Relaxed structures from a DFT study of Pt on Pb's site in PbSe (Fm-3m)

They can include metastable forms and reference structures, such as a clean host or a free molecule. Learned potentials proposed many of the starting structures, and made any amorphous part.

A periodic cell (Pb26PtSe27, charge +2), relaxed in r2SCAN+rVV10 with forces of up to 0.15 eV/Å left:
54
Lattice="9.2109 0 -9.2109 0 9.2109 -9.2109 9.2109 9.2109 0" pbc="T T T"
Pb 12.302 12.296 -18.372
Se 9.224 9.21 -15.837
Se 12.274 12.275 -15.357
Se 15.365 15.359 -15.415
Pb 9.26 6.166 -15.303
Pb 6.159 9.216 -15.32
Pb 12.322 9.225 -15.318
Pb 9.266 12.301 -15.331
Pb 15.393 12.316 -15.312
Pb 12.345 15.357 -15.294
Pb 6.159 6.142 -12.262
Se 9.163 6.155 -12.259
Pb 3.097 9.218 -12.263
Se 6.11 9.195 -12.304
Pb 9.244 9.248 -12.268
Pb 15.352 9.214 -12.279
Se 9.166 12.233 -12.267
Se 15.313 12.248 -12.317
Pb 6.155 12.293 -12.266
Se 12.216 15.359 -12.267
Pb 9.24 3.079 -12.203
Se 12.197 9.198 -12.243
Pb 12.323 12.317 -12.245
Pb 9.236 15.37 -12.236
Se 6.162 6.152 -9.255
Se 15.811 9.188 -9.253
Se 6.154 12.227 -9.252
Se 9.197 2.539 -9.216
Pb 6.217 3.08 -9.184
Pb 3.113 6.167 -9.164
Se 12.228 6.171 -9.209
Pb 9.257 6.315 -9.164
Se 2.593 9.208 -9.196
Pb 6.155 9.246 -9.183
Pb 12.362 9.248 -9.18
Se 9.236 9.299 -9.184
Se 12.22 12.255 -9.208
Pb 9.261 12.464 -9.159
Pb 6.186 15.362 -9.186
Se 9.188 15.799 -9.224
Pt 9.207 18.4 -9.227
Se 6.154 3.033 -6.198
Se 9.213 6.18 -6.193
Se 6.189 9.198 -6.221
Se 12.255 9.214 -6.169
Se 9.213 12.256 -6.202
Pb 3.135 3.096 -6.08
Pb 6.179 6.122 -6.107
Se 3.059 6.153 -6.15
Pb 9.246 9.253 -6.057
Se 3.01 3.034 -3.058
Se 6.097 6.135 -3.109
Pb 3.103 6.121 -3.036
Se 9.152 9.191 -2.623

A periodic cell (Pb26PtSe27), relaxed in r2SCAN+rVV10 with forces of up to 0.12 eV/Å left:
54
Lattice="9.2109 0 -9.2109 0 9.2109 -9.2109 9.2109 9.2109 0" pbc="T T T"
Se 9.23 9.213 -15.892
Pb 6.16 9.212 -15.36
Se 12.29 12.271 -15.35
Pb 12.283 15.335 -15.36
Se 15.357 15.37 -15.37
Pb 6.151 6.13 -12.275
Se 9.196 6.15 -12.312
Pb 3.07 9.213 -12.274
Se 6.134 9.21 -12.288
Pb 9.237 9.212 -12.251
Se 12.226 9.211 -12.251
Pb 6.154 12.298 -12.272
Se 9.2 12.268 -12.311
Pb 12.281 12.303 -12.273
Se 15.339 12.272 -12.298
Se 12.267 15.37 -12.285
Pb 9.216 3.07 -12.204
Pb 9.214 15.358 -12.218
Pb 6.226 3.068 -9.212
Pb 12.219 3.065 -9.208
Se 9.213 3.255 -9.214
Pb 9.212 6.079 -9.219
Se 6.118 6.15 -9.229
Se 12.293 6.15 -9.213
Se 2.539 9.213 -9.208
Pb 6.176 9.21 -9.195
Se 9.217 9.201 -9.211
Pb 12.264 9.209 -9.231
Se 15.882 9.209 -9.227
Se 6.119 12.268 -9.225
Pb 9.223 12.331 -9.207
Se 12.301 12.27 -9.211
Se 9.208 15.169 -9.22
Pb 6.212 15.359 -9.213
Pb 12.216 15.361 -9.214
Se 6.151 3.051 -6.158
Pb 9.223 3.064 -6.21
Pb 6.158 6.123 -6.151
Pb 3.027 9.213 -6.192
Se 6.186 9.211 -6.192
Pb 9.197 9.21 -6.164
Se 12.282 9.21 -6.157
Pb 9.217 15.362 -6.215
Pb 3.076 3.085 -6.144
Se 9.217 6.149 -6.133
Se 3.076 6.153 -6.144
Pb 6.157 12.303 -6.146
Se 9.219 12.271 -6.126
Se 3.059 3.052 -3.069
Pb 3.065 6.124 -3.062
Se 6.124 6.15 -3.092
Pb 6.197 9.216 -3.018
Se 9.196 9.209 -2.55
Pt 9.21 9.215 -0.009

A periodic cell (Pb26PtSe27, atomic moments summing to 1.4 μB), relaxed in r2SCAN+rVV10:
54
Lattice="9.2109 0 -9.2109 0 9.2109 -9.2109 9.2109 9.2109 0" pbc="T T T"
Se 9.231 9.215 -15.705
Pb 6.201 9.211 -15.391
Se 15.359 15.358 -15.398
Pb 12.301 9.223 -15.339
Se 12.288 12.282 -15.349
Pb 12.308 15.355 -15.332
Pb 12.28 6.141 -12.25
Se 9.184 6.159 -12.292
Se 6.126 9.205 -12.298
Pb 9.194 9.207 -12.328
Se 12.231 9.208 -12.258
Se 9.183 12.248 -12.292
Pb 6.149 12.283 -12.281
Pb 12.288 12.286 -12.252
Se 15.321 12.267 -12.319
Pb 15.36 15.347 -12.288
Se 12.246 15.36 -12.278
Pb 9.211 3.062 -12.207
Pb 3.038 9.215 -12.232
Pb 9.205 15.361 -12.216
Se 15.638 9.205 -9.258
Se 9.203 2.633 -9.226
Pb 6.22 3.061 -9.22
Pb 12.243 3.069 -9.176
Pb 9.229 6.143 -9.202
Pb 3.03 6.154 -9.185
Se 6.137 6.163 -9.246
Se 12.257 6.17 -9.21
Se 2.756 9.211 -9.199
Pb 6.073 9.212 -9.233
Se 9.204 9.215 -9.222
Pb 12.397 9.215 -9.182
Se 6.137 12.249 -9.246
Pb 9.234 12.296 -9.195
Se 12.259 12.252 -9.211
Pb 6.212 15.356 -9.223
Se 9.198 15.786 -9.227
Se 6.155 3.058 -6.187
Pb 9.255 3.066 -6.189
Pb 0.032 6.158 -6.187
Se 9.22 6.165 -6.172
Se 6.167 9.209 -6.199
Se 12.27 9.21 -6.158
Se 9.216 12.255 -6.169
Pb 3.103 3.074 -6.115
Se 3.078 6.149 -6.138
Pb 6.18 6.145 -6.146
Pb 9.246 9.213 -6.058
Pb 6.176 12.284 -6.143
Se 3.032 3.058 -3.063
Se 6.104 6.141 -3.108
Pb 6.143 9.209 -3.085
Se 9.173 9.208 -2.763
Pt 9.21 9.211 -0.013

A periodic cell (Pb26PtSe27, charge +1, atomic moments summing to 0.7 μB), relaxed in r2SCAN+rVV10 with forces of up to 0.16 eV/Å left:
54
Lattice="9.2109 0 -9.2109 0 9.2109 -9.2109 9.2109 9.2109 0" pbc="T T T"
Pb 12.281 12.308 -18.369
Se 9.223 9.223 -15.838
Pb 9.273 12.305 -15.356
Se 12.274 12.284 -15.361
Se 15.351 15.37 -15.406
Pb 6.186 9.23 -15.34
Pb 12.303 9.233 -15.336
Pb 15.402 12.316 -15.316
Pb 12.339 15.365 -15.299
Se 9.165 6.18 -12.292
Se 6.107 9.212 -12.311
Se 12.209 9.214 -12.262
Pb 6.17 12.301 -12.252
Se 9.168 12.251 -12.292
Se 15.31 12.268 -12.324
Se 12.223 15.371 -12.284
Pb 9.244 3.103 -12.188
Pb 12.317 6.145 -12.235
Pb 6.176 6.158 -12.25
Pb 3.092 9.234 -12.239
Pb 9.258 9.237 -12.226
Pb 15.387 9.231 -12.248
Pb 12.323 12.316 -12.238
Pb 9.242 15.368 -12.203
Se 6.132 6.179 -9.258
Se 15.809 9.214 -9.257
Se 6.133 12.248 -9.256
Pt 9.204 0.021 -9.223
Se 9.193 2.763 -9.227
Pb 6.237 3.099 -9.184
Pb 9.258 6.09 -9.167
Pb 3.082 6.169 -9.154
Se 12.232 6.184 -9.222
Se 2.591 9.224 -9.199
Pb 6.195 9.236 -9.167
Se 9.241 9.217 -9.182
Pb 12.326 9.239 -9.188
Se 12.231 12.268 -9.216
Pb 9.255 12.478 -9.168
Pb 6.221 15.37 -9.182
Se 9.185 15.664 -9.236
Se 6.145 3.057 -6.193
Se 3.059 6.161 -6.154
Se 9.2 6.184 -6.189
Se 6.17 9.214 -6.206
Se 12.26 9.223 -6.169
Se 9.205 12.269 -6.19
Pb 3.129 3.101 -6.084
Pb 6.19 6.146 -6.107
Pb 0.063 6.169 -6.129
Pb 9.24 9.241 -6.099
Se 3.016 3.057 -3.069
Se 6.093 6.152 -3.119
Se 9.171 9.211 -2.62

A periodic cell (Pb26PtSe27), relaxed in r2SCAN+rVV10:
54
Lattice="9.2109 0 -9.2109 0 9.2109 -9.2109 9.2109 9.2109 0" pbc="T T T"
Pb 6.242 9.203 -15.434
Pb 9.204 12.208 -15.413
Se 12.368 12.287 -15.317
Se 15.446 15.365 -15.33
Se 9.294 9.209 -15.17
Pb 15.309 15.343 -12.359
Pb 9.17 9.184 -12.318
Pb 12.226 12.258 -12.338
Se 9.25 6.119 -12.197
Se 6.154 9.209 -12.226
Se 12.318 9.212 -12.224
Se 9.251 12.284 -12.183
Se 15.399 12.281 -12.233
Se 12.323 15.36 -12.226
Pb 9.16 6.111 -9.271
Pb 6.085 9.187 -9.262
Pb 9.159 12.08 -9.255
Pb 15.35 12.241 -9.276
Pb 12.178 15.352 -9.265
Se 9.274 2.546 -9.164
Se 6.217 6.171 -9.179
Se 12.333 6.186 -9.173
Se 9.194 9.131 -9.168
Pt 0.064 9.235 -9.227
Se 2.63 9.227 -9.169
Pb 12.169 9.178 -9.237
Se 15.957 9.223 -9.218
Se 6.227 12.259 -9.175
Se 12.321 12.263 -9.172
Se 9.265 15.939 -9.173
Pb 6.135 6.144 -6.192
Pb 12.257 6.139 -6.192
Pb 3.061 9.199 -6.169
Pb 6.13 12.261 -6.19
Pb 12.26 12.26 -6.192
Pb 9.202 15.408 -6.227
Se 6.237 3.078 -6.12
Se 9.296 6.125 -6.114
Se 3.16 6.15 -6.108
Se 6.211 9.22 -6.107
Pb 9.24 9.192 -6.056
Se 12.398 9.217 -6.126
Se 9.299 12.312 -6.131
Se 9.226 9.197 -3.165
Pb 6.098 3.047 -3.147
Pb 3.018 6.129 -3.132
Pb 9.163 6.165 -3.108
Pb 6.124 9.195 -3.103
Pb 12.2 9.195 -3.129
Pb 9.164 12.207 -3.133
Se 3.109 3.069 -3.015
Se 6.184 6.137 -3.024
Pb 2.989 3.044 -0.054
Pb 6.167 6.153 -0.067

A periodic cell (Pb63PtSe64, charge +2), relaxed in r2SCAN+rVV10:
128
Lattice="-12.2813 0 12.2813 0 12.2813 12.2813 -12.2813 12.2813 0" pbc="T T T"
Se -12.268 12.299 2.586
Pb -6.114 3.094 3.096
Se -3.046 3.084 3.079
Pb -9.179 6.162 3.1
Se -6.118 6.157 3.08
Pb -12.259 9.245 3.076
Se -9.194 9.232 3.085
Pb -15.318 12.297 3.071
Se -12.264 9.244 6.146
Se -15.322 12.298 6.136
Se -9.213 12.298 6.144
Se -12.264 15.354 6.143
Pb -9.184 3.093 6.165
Se -6.124 3.078 6.156
Pb -3.06 3.094 6.151
Pb -12.262 6.164 6.165
Se -9.2 6.157 6.161
Pb -6.12 6.156 6.159
Se -3.044 6.158 6.154
Pb -15.34 9.223 6.154
Pb -9.184 9.222 6.158
Se -6.124 9.234 6.156
Pb -18.402 12.299 6.16
Pb -12.264 12.302 6.263
Pb -12.266 3.076 9.246
Se -9.202 3.084 9.234
Pb -6.129 3.092 9.22
Pb -15.34 6.157 9.22
Pb -9.188 6.155 9.226
Se -6.126 6.157 9.235
Pb -3.062 6.16 9.218
Pb -18.408 9.224 9.221
Se -15.332 9.236 9.23
Pb -12.265 9.195 9.197
Se -9.203 9.232 9.234
Pb -6.123 9.222 9.219
Se -3.054 9.231 9.226
Pb -21.488 12.298 9.241
Se -18.425 12.297 9.239
Pb -15.38 12.3 9.182
Se -12.273 12.301 9.206
Pb -9.159 12.3 9.191
Se -6.118 12.298 9.24
Se -15.333 15.363 9.229
Pb -12.265 15.414 9.197
Se -9.203 15.366 9.234
Se -12.266 18.453 9.247
Se -12.267 6.146 9.25
Se -12.264 2.584 12.299
Pb -15.316 3.075 12.295
Se -15.312 6.146 12.296
Se -9.214 6.145 12.301
Pb -18.397 6.165 12.3
Pb -12.26 6.281 12.3
Pb -21.484 9.243 12.302
Se -18.415 9.244 12.297
Pb -15.365 9.195 12.296
Se -12.265 9.21 12.297
Pb -9.162 9.196 12.303
Se -6.114 9.243 12.296
Pt -24.552 12.296 12.294
Se -21.978 12.295 12.291
Pb -18.299 12.302 12.296
Se -15.355 12.301 12.289
Pb -12.256 12.322 12.304
Se -9.173 12.301 12.3
Pb -6.23 12.301 12.295
Se -2.567 12.297 12.298
Pb -21.489 15.356 12.302
Se -18.419 15.353 12.297
Pb -15.365 15.414 12.296
Se -12.265 15.403 12.297
Pb -9.161 15.412 12.303
Se -6.112 15.354 12.296
Pb -12.261 18.347 12.301
Pb -18.405 18.442 12.3
Se -15.314 18.454 12.295
Se -9.213 18.453 12.3
Pb -15.32 21.524 12.295
Se -12.262 21.995 12.294
Se -12.26 6.145 15.348
Se -18.416 12.297 15.348
Se -12.26 18.454 15.348
Pb -15.335 6.154 15.374
Pb -18.403 9.222 15.377
Se -15.327 9.232 15.358
Pb -12.258 9.197 15.4
Se -9.195 9.234 15.366
Pb -21.489 12.298 15.353
Pb -15.37 12.3 15.403
Se -12.261 12.301 15.388
Pb -9.152 12.301 15.41
Se -6.107 12.298 15.352
Pb -24.54 15.356 15.353
Se -21.477 15.365 15.366
Pb -18.403 15.375 15.378
Se -15.326 15.366 15.358
Pb -12.258 15.413 15.402
Se -9.194 15.365 15.367
Pb -21.462 18.436 15.379
Se -18.4 18.439 15.361
Pb -15.338 18.442 15.377
Pb -18.398 21.502 15.377
Se -15.329 21.513 15.361
Pb -12.264 12.303 18.332
Pb -15.342 9.221 18.439
Se -12.265 9.243 18.447
Pb -18.406 12.299 18.436
Se -15.32 12.298 18.444
Pb -21.464 15.375 18.438
Se -18.405 15.361 18.437
Pb -15.343 15.376 18.439
Se -12.265 15.354 18.449
Pb -24.542 18.443 18.438
Se -21.481 18.439 18.442
Pb -18.401 18.439 18.44
Se -15.326 18.439 18.437
Pb -21.465 21.504 18.445
Se -18.405 21.516 18.437
Se -9.209 12.297 18.453
Pb -15.324 12.298 21.519
Pb -18.403 15.375 21.498
Se -15.335 15.367 21.507
Pb -21.467 18.442 21.505
Se -18.406 18.439 21.516
Pb -24.548 21.522 21.521
Se -21.482 21.513 21.514
Se -12.262 12.294 21.997

A periodic cell (Pb63PtSe64), relaxed in r2SCAN+rVV10:
128
Lattice="-12.2813 0 12.2813 0 12.2813 12.2813 -12.2813 12.2813 0" pbc="T T T"
Se -12.281 12.283 2.517
Pb -15.305 12.282 3.029
Pb -9.259 12.283 3.023
Pb -6.135 3.08 3.065
Se -3.066 3.071 3.071
Se -6.139 6.142 3.07
Se -9.213 9.213 3.068
Pb -6.144 9.205 3.063
Pb -6.139 0.002 6.143
Pb -9.217 3.079 6.146
Se -6.139 3.062 6.143
Pb -3.059 3.08 6.141
Pb -12.281 6.144 6.143
Se -9.211 6.142 6.143
Pb -6.139 6.14 6.142
Se -3.068 6.142 6.142
Pb 0.001 6.143 6.143
Pb -15.339 9.204 6.139
Se -12.279 9.226 6.134
Pb -9.218 9.206 6.137
Se -6.14 9.219 6.142
Pb -3.059 9.205 6.148
Se -15.337 12.283 6.128
Se -9.228 12.282 6.131
Pb -6.14 12.284 6.142
Se -12.278 15.339 6.136
Pb -12.28 12.281 6.231
Se -9.21 3.071 9.215
Pb -6.141 3.079 9.222
Pb -15.342 6.143 9.219
Se -12.279 6.138 9.203
Pb -9.213 6.142 9.217
Se -6.14 6.142 9.214
Pb -18.424 9.205 9.224
Se -15.35 9.218 9.213
Pb -12.278 9.179 9.216
Se -9.21 9.216 9.212
Pb -6.134 9.205 9.222
Se -3.065 9.213 9.216
Se -18.436 12.283 9.226
Pb -15.38 12.283 9.183
Se -12.28 12.283 9.155
Pb -9.176 12.282 9.18
Se -6.129 12.283 9.231
Se -15.349 15.346 9.214
Se -9.209 15.35 9.213
Pb -12.278 15.386 9.221
Pb -15.343 18.422 9.219
Se -12.279 18.428 9.202
Pb -9.213 18.425 9.217
Pb -12.278 3.051 9.285
Pb -21.533 12.282 9.256
Pb -3.019 12.283 9.262
Pb -12.277 21.514 9.28
Pt -12.281 0.008 12.283
Pb -15.278 3.051 12.285
Pb -9.279 3.051 12.282
Se -12.278 3.292 12.285
Pb -18.42 6.144 12.283
Se -15.361 6.138 12.285
Se -9.199 6.137 12.282
Pb -6.139 6.142 12.283
Pb -12.279 6.164 12.283
Se -18.429 9.226 12.284
Pb -15.347 9.18 12.285
Pb -9.212 9.178 12.281
Se -6.131 9.225 12.282
Se -12.28 9.31 12.283
Se -22.046 12.281 12.28
Pb -18.331 12.281 12.283
Se -15.408 12.283 12.283
Pb -12.278 12.284 12.286
Se -9.15 12.283 12.284
Pb -6.225 12.28 12.283
Se -2.516 12.282 12.284
Se -18.427 15.339 12.284
Se -12.279 15.252 12.284
Se -6.13 15.339 12.283
Pb -15.343 15.386 12.285
Pb -9.215 15.387 12.284
Se -15.361 18.428 12.284
Pb -12.279 18.396 12.284
Se -9.197 18.428 12.281
Se -12.28 21.279 12.283
Pb -15.283 21.515 12.286
Pb -9.276 21.514 12.28
Pb -12.28 3.051 15.284
Pb -9.215 6.142 15.347
Se -18.431 12.282 15.334
Se -6.123 12.282 15.34
Pb -18.425 15.36 15.348
Pb -12.279 15.387 15.349
Pb -9.216 18.422 15.346
Pb -18.415 21.485 15.342
Pb -12.282 21.515 15.287
Pb -15.346 6.142 15.351
Se -12.281 6.137 15.365
Se -15.35 9.216 15.353
Pb -12.281 9.179 15.351
Se -9.21 9.218 15.353
Pb -15.382 12.282 15.387
Se -12.28 12.283 15.413
Pb -9.178 12.283 15.385
Se -15.349 15.35 15.354
Se -9.209 15.347 15.354
Se -21.493 15.352 15.351
Se -18.42 18.423 15.352
Pb -15.346 18.425 15.351
Se -12.281 18.428 15.365
Se -15.348 21.494 15.351
Pb -12.278 12.281 18.337
Se -12.281 9.225 18.432
Se -15.331 12.283 18.434
Se -9.222 12.282 18.438
Se -18.42 15.346 18.424
Se -12.28 15.34 18.433
Pb -21.496 15.36 18.419
Pb -15.343 15.361 18.431
Se -21.492 18.423 18.424
Pb -18.419 18.422 18.423
Se -15.349 18.422 18.423
Pb -21.502 21.486 18.428
Se -18.421 21.502 18.423
Pb -18.413 15.36 21.501
Se -15.347 15.352 21.497
Se -18.421 18.422 21.495
Se -21.493 21.494 21.496
Se -12.278 12.281 22.047

A periodic cell (Pb63PtSe64, charge +1, atomic moments summing to 0.8 μB), relaxed in r2SCAN+rVV10:
128
Lattice="-12.2813 0 12.2813 0 12.2813 12.2813 -12.2813 12.2813 0" pbc="T T T"
Pb -9.22 9.241 0.024
Se -12.262 12.292 2.563
Pb -6.113 3.083 3.095
Se -3.045 3.072 3.087
Se -6.117 6.146 3.089
Pb -3.05 6.142 3.095
Pb -9.183 6.154 3.099
Pb -12.258 9.242 3.062
Se -9.192 9.224 3.09
Pb -6.12 9.211 3.095
Pb -15.296 12.289 3.061
Se -15.318 12.289 6.141
Se -9.21 12.288 6.147
Pb -9.188 3.083 6.168
Se -6.12 3.068 6.162
Se -9.193 6.146 6.165
Pb -6.117 6.147 6.165
Se -3.045 6.147 6.162
Pb -12.257 6.151 6.166
Pb -15.328 9.214 6.16
Se -12.261 9.231 6.16
Pb -9.187 9.211 6.162
Se -6.119 9.224 6.163
Pb -3.049 9.212 6.165
Pb -18.397 12.288 6.166
Se -12.26 15.345 6.161
Pb -15.328 15.363 6.159
Pb -12.261 12.289 6.265
Se -9.195 3.072 9.237
Pb -15.331 6.145 9.232
Se -12.262 6.132 9.243
Pb -9.187 6.142 9.233
Se -6.121 6.147 9.237
Pb -18.404 9.214 9.235
Se -15.329 9.224 9.234
Pb -12.259 9.174 9.235
Se -9.196 9.22 9.237
Pb -6.117 9.212 9.233
Se -3.05 9.221 9.232
Se -18.422 12.288 9.246
Pb -15.371 12.29 9.192
Se -12.266 12.288 9.198
Pb -9.155 12.289 9.2
Se -6.11 12.288 9.248
Pb -18.404 15.364 9.235
Se -15.329 15.354 9.234
Pb -12.26 15.403 9.234
Se -9.196 15.356 9.237
Pb -15.332 18.433 9.232
Se -12.262 18.445 9.242
Pb -12.261 3.061 9.261
Pb -21.503 12.289 9.267
Pb -12.26 21.52 9.264
Se -12.257 2.945 12.308
Pb -15.303 3.061 12.302
Se -15.321 6.132 12.302
Pb -12.259 6.089 12.303
Se -9.201 6.129 12.305
Pb -18.398 6.151 12.306
Se -18.403 9.23 12.303
Pb -15.329 9.175 12.304
Se -12.262 9.208 12.302
Pb -9.189 9.174 12.308
Se -6.12 9.23 12.302
Pt -24.546 12.297 12.299
Se -22.001 12.29 12.301
Pb -18.299 12.29 12.302
Se -15.366 12.288 12.298
Pb -12.254 12.294 12.309
Se -9.155 12.287 12.304
Pb -6.223 12.289 12.304
Se -2.529 12.292 12.307
Pb -21.499 15.337 12.305
Se -18.403 15.344 12.303
Se -6.121 15.345 12.302
Pb -15.33 15.404 12.303
Se -12.262 15.353 12.301
Pb -9.19 15.402 12.307
Pb -18.398 18.428 12.306
Se -15.322 18.445 12.301
Se -9.2 18.446 12.304
Pb -12.26 18.495 12.304
Pb -15.298 21.52 12.303
Se -12.256 21.605 12.306
Pb -21.503 12.289 15.342
Pb -24.539 15.338 15.346
Se -12.259 6.13 15.363
Se -15.326 9.22 15.368
Pb -12.256 9.175 15.374
Se -9.189 9.221 15.375
Se -18.417 12.288 15.353
Pb -15.364 12.289 15.408
Se -12.259 12.288 15.408
Pb -9.15 12.289 15.413
Se -6.103 12.288 15.358
Se -21.473 15.352 15.371
Pb -18.401 15.365 15.376
Se -15.327 15.356 15.368
Pb -12.256 15.402 15.373
Se -9.189 15.355 15.374
Pb -21.464 18.424 15.381
Se -18.398 18.429 15.37
Pb -15.331 18.436 15.376
Se -12.259 18.446 15.363
Pb -18.394 21.493 15.377
Se -15.327 21.504 15.369
Pb -12.259 12.29 18.34
Se -12.261 9.229 18.443
Pb -18.4 12.288 18.445
Se -12.261 15.345 18.442
Pb -21.468 15.366 18.443
Se -18.4 15.351 18.444
Pb -15.33 15.365 18.446
Pb -24.538 18.428 18.447
Se -21.474 18.429 18.446
Pb -18.399 18.43 18.446
Se -15.326 18.429 18.443
Se -18.401 21.507 18.444
Se -15.315 12.288 18.453
Se -9.205 12.287 18.46
Pb -21.468 21.493 18.451
Pb -15.299 12.29 21.545
Pb -18.398 15.366 21.514
Se -15.331 15.356 21.513
Pb -21.468 18.436 21.514
Se -18.402 18.429 21.519
Se -21.476 21.504 21.518
Se -12.257 12.29 22.035

A periodic cell (Pb26PtSe27), relaxed in r2SCAN+rVV10 with forces of up to 0.14 eV/Å left:
54
Lattice="9.2109 0 -9.2109 0 9.2109 -9.2109 9.2109 9.2109 0" pbc="T T T"
Pb 6.389 9.209 -15.597
Se 9.489 9.195 -15.47
Se 12.306 12.295 -15.408
Se 15.369 15.349 -15.42
Pb 9.29 12.314 -15.333
Pb 12.356 15.37 -15.325
Se 6.157 9.2 -12.42
Pb 9.175 9.229 -12.351
Se 12.317 9.205 -12.365
Se 15.345 12.283 -12.362
Pb 12.291 6.171 -12.266
Pb 12.295 12.257 -12.267
Se 12.256 15.324 -12.313
Pb 15.359 15.361 -12.336
Pb 9.209 2.965 -12.168
Se 9.188 6.103 -12.213
Se 9.182 12.28 -12.242
Se 15.419 9.191 -9.524
Se 9.339 9.3 -9.37
Se 6.084 6.122 -9.276
Se 3.159 9.216 -9.267
Pb 6.066 9.22 -9.346
Se 6.068 12.275 -9.278
Se 12.169 6.136 -9.238
Pb 3.083 6.236 -9.198
Pb 9.241 6.36 -9.211
Pb 12.33 9.234 -9.186
Pb 3.062 12.212 -9.187
Pb 9.24 12.308 -9.196
Se 12.182 12.292 -9.242
Pb 15.351 12.296 -9.243
Se 8.994 2.398 -9.049
Se 9.001 15.928 -9.047
Pt 17.755 9.175 -8.593
Se 6.239 9.198 -6.291
Se 6.152 3.052 -6.21
Se 3.097 6.128 -6.187
Pb 6.2 6.129 -6.171
Pb 3.219 9.225 -6.181
Se 12.379 9.21 -6.192
Pb 6.204 12.29 -6.16
Pb 3.143 3.068 -6.106
Pb 0.074 6.12 -6.099
Se 9.226 6.133 -6.129
Pb 9.328 9.229 -6.086
Se 9.221 12.278 -6.129
Se 6.139 6.108 -3.151
Pb 6.164 9.206 -3.245
Se 9.234 9.2 -3.194
Pb 3.069 0.004 -3.073
Se 3.043 3.084 -3.107
Pb 6.151 3.053 -3.126
Pb 9.207 6.237 -3.022
Pb 6.115 6.122 -0.045

A periodic cell (Pb26PtSe27), relaxed in r2SCAN+rVV10 with forces of up to 0.15 eV/Å left:
54
Lattice="9.2109 0 -9.2109 0 9.2109 -9.2109 9.2109 9.2109 0" pbc="T T T"
Se 9.113 9.437 -15.876
Pb 12.132 9.234 -15.508
Se 12.37 12.264 -15.274
Se 15.433 15.323 -15.289
Pb 9.191 9.262 -12.412
Pb 9.189 3.134 -12.305
Se 9.295 6.269 -12.255
Se 6.194 9.187 -12.253
Pb 12.3 12.29 -12.319
Se 9.307 12.403 -12.276
Pb 15.314 15.317 -12.326
Se 12.312 9.216 -12.209
Se 15.432 12.267 -12.226
Se 12.37 15.365 -12.215
Pb 9.243 6.095 -9.309
Pb 6.148 9.055 -9.253
Se 9.386 9.068 -9.263
Pb 12.34 9.149 -9.261
Pb 15.486 12.039 -9.261
Pb 3.27 12.202 -9.257
Pb 9.316 12.31 -9.305
Pb 6.209 15.155 -9.282
Pb 12.294 15.292 -9.266
Se 6.326 5.939 -9.173
Se 15.528 8.857 -9.155
Se 3.249 9.124 -9.167
Se 6.383 12.078 -9.153
Se 9.364 15.208 -9.191
Pt 8.568 0.714 -9.139
Se 9.624 2.952 -9.143
Se 12.448 6.064 -9.146
Se 12.471 12.188 -9.143
Pb 9.168 9.241 -6.312
Pb 9.157 15.386 -6.311
Pb 9.182 3.184 -6.198
Pb 6.095 6.088 -6.209
Pb 12.251 6.131 -6.196
Pb 15.253 9.137 -6.162
Pb 6.135 12.228 -6.188
Pb 12.267 12.274 -6.185
Se 6.206 3.061 -6.093
Se 3.137 6.17 -6.079
Se 9.288 6.277 -6.085
Se 6.187 9.195 -6.111
Se 9.297 12.371 -6.084
Se 12.279 9.217 -6.022
Pb 6.127 3.022 -3.143
Pb 3.044 6.16 -3.116
Pb 6.112 9.175 -3.146
Se 3.168 3.056 -3.024
Se 6.236 6.099 -3.045
Pb 9.165 6.232 -3.041
Pb 12.131 9.244 -2.978
Se 9.079 9.45 -2.36

A periodic cell (Pb26PtSe27, charge +1, atomic moments summing to 0.8 μB), relaxed in r2SCAN+rVV10 with forces of up to 0.15 eV/Å left:
54
Lattice="9.2109 0 -9.2109 0 9.2109 -9.2109 9.2109 9.2109 0" pbc="T T T"
Pb 12.288 12.251 -18.371
Se 9.218 9.169 -15.855
Pb 9.261 12.244 -15.352
Se 12.255 12.243 -15.361
Se 15.346 15.323 -15.41
Pb 15.393 18.394 -15.368
Pb 12.336 15.33 -15.293
Pb 6.161 6.108 -12.255
Se 9.161 6.125 -12.27
Se 6.105 9.165 -12.315
Se 12.209 9.172 -12.258
Se 9.164 12.204 -12.279
Se 15.309 12.222 -12.325
Pb 6.162 12.258 -12.259
Se 12.215 15.328 -12.277
Pb 9.238 3.035 -12.188
Pb 3.08 9.185 -12.233
Pb 9.224 9.207 -12.217
Pb 12.321 12.279 -12.232
Pb 9.236 15.347 -12.199
Se 6.131 6.112 -9.258
Se 15.457 9.165 -9.253
Se 6.117 12.215 -9.256
Se 9.179 2.5 -9.226
Pb 6.215 3.019 -9.189
Pb 3.097 6.135 -9.158
Se 12.208 6.13 -9.214
Pb 9.242 6.283 -9.158
Se 2.879 9.178 -9.205
Pb 5.991 9.19 -9.218
Se 9.166 9.244 -9.185
Pb 12.439 9.197 -9.169
Se 12.219 12.225 -9.212
Pb 9.257 12.278 -9.154
Pb 6.188 15.342 -9.188
Se 9.172 15.815 -9.224
Pt 9.213 18.377 -9.22
Se 6.133 3.008 -6.2
Se 3.039 6.114 -6.152
Se 9.192 6.141 -6.194
Se 6.151 9.165 -6.208
Se 12.254 9.182 -6.158
Se 9.196 12.224 -6.19
Pb 3.126 3.058 -6.085
Pb 0.051 6.135 -6.115
Pb 6.174 6.102 -6.113
Pb 3.097 9.187 -6.106
Pb 9.236 9.212 -6.101
Pb 6.182 12.264 -6.112
Se 3.006 3.011 -3.071
Se 6.096 6.106 -3.114
Pb 6.14 9.183 -3.077
Pb 3.101 6.102 -3.023
Se 9.15 9.165 -2.596
